Computed values

As measured, MnV2O6 (C2/m) has a band gap of 1.31 eV (powder, diffuse reflectance).
Q: What does r2SCANh give for MnV2O6 [P42/mnm]?
A: The calculated band gap is 1.12 eV.